DFT results

Crystal; Space group; Case; Theory; Remark; Volume [A^3/atom]; experiment
TaNO; C2/m; -; HSE06; -; 13.4; volume 13.51 Å³/atom (diffraction)
InSn; Fddd; -; AM05; -; 26.6; -
VCa₅O₆; C2/m; -2% uniaxial deformation along [010]; r²SCANh; not the ground state; 12.8; -
ordered Mg₀.₅Cd₀.₅Se; Cm; -; HSE06; -; 27.6; -
SnZrTi₂S₈; Cm; -; r²SCAN+D3(BJ); -; 21.3; -
GaCo₄Y; F-43m; -; LDA; doubtful; 12.6; -
Mo3Pb; Pm-3n; -; r²SCAN; -; 17.1; -
Bi₃S₃O₂; I4/mmm; +0.8% (001) biaxial strain; r²SCAN+D3(BJ); -; 20.7; unstrained Bi3S3O2 (I4/mmm): volume 20.31 Å³/atom (diffraction)